Calculated properties

formula & space group & case & theory & remark & result & experiment \\
\hline
wurtzite AlN & P63mc & on the lattice of GaN & revPBE+D3(BJ) & - & C$_{33}$ 284.8 GPa; C$_{44}$ 104.9 GPa; ν$_{VRH}$ 0.129; polycrystalline longitudinal sound velocity 9.667 km s⁻¹; isotropic aggregate V$_S$ 6.309 km s⁻¹; Debye characteristic temperature from elastic data 910.4 K & unstrained AlN (P63mc): C44 = 125 GPa, Poisson's ratio = 0.24 (ceramic, 298 K, hot-pressed), longitudinal speed of sound = 10.4 km/s (single crystal, thickness extensional mode), transverse speed of sound = 6.4 km/s (from the single-crystal elastic constants), Debye temperature = 970 K (300 K); unstrained AlN (wurtzite, P63mc): C33 = 390 GPa (300 K) \\
Ti$_2$TaVS$_8$ & Cmm2, orthorhombic & - & HSE06 & - & computed band gap 0.00 eV & - \\
Co$_2$Ni$_3$Si$_{10}$ & R$\bar{3}$m, rhombohedral & (0001) biaxial strain, ε = +0.8% & MACE-MPA-0 (machine-learned potential) & - & volume 13.4 Å^3/atom & - \\
TaNbN & P3m1, trigonal & - & PBE & - & density of states within about 0.2 eV of the Fermi energy 0.400 states/eV per atom; mean Fermi velocity ⟨v$_F$⟩ 6.230 10⁵ m/s; orientationally averaged unscreened plasma frequency 5.842 eV; free-carrier plasma energy in the ab plane 5.606 eV; c-axis Drude plasma frequency 6.286 eV; direction-averaged ρλ 10.24 10⁻¹⁶ Ω m² & - \\
SnSi$_4$C$_3$Ge$_2$ & R3m, rhombohedral & at p = 1.5 GPa & PBEsol & - & volume 15.0 Å^3/atom & - \\
ordered CdS$_{0.8}$Se$_{0.2}$ & R3m, rhombohedral & - & r²SCAN & - & m$_h$* (harmonic average over directions) 0.401 mₑ & - \\
ordered Sn$_{0.2}$Si$_{0.8}$C & P3m1, trigonal & - & GFN1-xTB (tight binding) & - & C$_{13}$ 80.92 GPa; C$_{33}$ 423.4 GPa; C$_{44}$ 92.04 GPa & - \\
Cu$_2$Ag$_5$In$_3$ & Pm, monoclinic & at p = 6 GPa & WC & - & density of states within about 0.2 eV of the Fermi energy 0.295 states/eV per atom & - \\
CoPtNi & P3m1, trigonal & - & EAM (force field) & - & bulk modulus B$_0$ 187 GPa & - \\
CaMgAsI & Pmm2, orthorhombic & - & PBE+SOC & doubtful & m$_h$* (harmonic average over directions) 1.996 mₑ & - \\
Bi$_2$RuVO$_6$ & P4/mmm, tetragonal & - & optB88-vdW & - & magnetic moment per atom 0.06 μB per atom & - \\
ordered WS$_{1.75}$Te$_{0.25}$ & Cm, monoclinic & uniaxial strain ε = +0.8% along [100] & GFN1-xTB (tight binding) & - & m$_h$* (harmonic average over directions) 0.648 mₑ; strain energy per atom 0.639 meV per atom; uniaxial stress (+ tensile, − compressive) 1.454 GPa & - \\
InGa$_5$SbAs$_5$ & P3m1, trigonal & (0001) biaxial strain, ε = -1% & r²SCAN & - & lattice strain Δd/d$_0$ of the (0001) planes 0.420 % & - \\
Bi$_2$NiAlO$_6$ & R3, rhombohedral & - & PET-OMat-S (machine-learned potential) & - & C$_{44}$ 59.14 GPa; ν$_{VRH}$ 0.271; polycrystalline longitudinal sound velocity 4.874 km s⁻¹; isotropic aggregate V$_S$ 2.733 km s⁻¹; Debye characteristic temperature from elastic data 393.7 K & - \\
wurtzite CuCl & - & (0001) biaxial strain, ε = +2% & PBE & - & strain energy per atom 2.840 meV per atom; mean in-plane normal stress in the tension-positive convention 1.311 GPa & - \\
Ag$_3$Sn & Pmmn, orthorhombic & in the unit cell of Cu$_3$Sn & rSCAN & - & density of states within about 0.2 eV of the Fermi energy 0.215 states/eV per atom & - \\
InAlAsP & Pmm2, orthorhombic & - & HSE06 & - & computed direct band gap 1.918 eV & - \\
ordered TiSi$_{0.5}$Ge$_{1.5}$ & P3m1, trigonal & in the unit cell of Sn$_2$SiGe$_3$ & r²SCAN & - & density of states within about 0.4 eV of the Fermi energy 0.385 states/eV per atom & - \\
Sn2Ge3S2Te3 & Cm & -2.4% uniaxial strain along [010], other dimensions held & r²SCAN & - & mean nearest-neighbour distance 2.700 Å; minimum distance from Sn to its nearest neighbors 2.706 Å; longest Sn bond length in the first coordination shell 3.310 Å & - \\
SrLaGaO$_4$ & I4mm, tetragonal & uniaxial [110] strain of +2%, laterally clamped & LDA & doubtful & m$_h$* (harmonic average over directions) 2.285 mₑ & - \\
La$_3$Ge$_2$N$_3$O$_4$ & Immm, orthorhombic & - & RPBE & - & volume 13.6 Å^3/atom & - \\
SnCSi & C2/m, monoclinic & - & LAK & doubtful: it includes the strain energy of another functional's geometry & ΔH$_f$ 0.59 eV/atom & - \\
TaMoSe$_3$Te & P3m1, trigonal & - & vdW-DF-cx & - & ΔH$_f$ -0.60 eV/atom & - \\
3R β-In$_2$Se$_3$ & - & - & LDA & - & ΔH$_f$ -0.50 eV/atom & In2Se3 (α): formation enthalpy = -344 kJ/mol (298.15 K, combustion calorimetry) \\